Computed values

crystal; symmetry; system; functional; atomic volume [Å³ per atom]; measured
In6As5N; P31m; +1.2% biaxial strain in the (0001) plane; LDA; 25.5; -
rhombohedral ordered K1.5Li1.5P0.5As0.5; R3m; under biaxial strain of +0.8% in the (0001) plane; PBEsol; 27.1; -
Pd3Pt2NiSi3; Pm; -; SevenNet-l3i5 (machine-learned potential); 14.0; -
cubic O6SnSr2Ti; Fm-3m; -; PBEsol; 12.6; -
Ta3VO10; Pm; -; PBE; 13.7; -
La2O7Zr2 pyrochlore; -; uniaxial [110] strain of -2%; PBEsol; 13.9; unstrained La2O7Zr2 (Fd-3m): volume 14.35 Å³/atom (diffraction)
tetragonal CoFeNi5Pd; P4/mmm; -; MACE-MPA-0 (machine-learned potential); 11.7; -
monoclinic Al2B2GaN5; Cm; uniaxial [001] strain of +2%; PBEsol; 8.7; -
LaBiFe2O6; R3; +0.8% biaxial strain in the (0001) plane; r2SCAN; 12.5; -
hexagonal Ge6Ta3V7; P-62m; under biaxial strain of +3% in the (10-10) plane; PBEsol; 15.0; -
antifluorite Li2Se; Fm-3m; -; PBEsol; 17.5; volume 18.05 Å³/atom (diffraction)
Cd4Hg4S7Se; Pm; -; Stillinger-Weber (force field); 25.3; -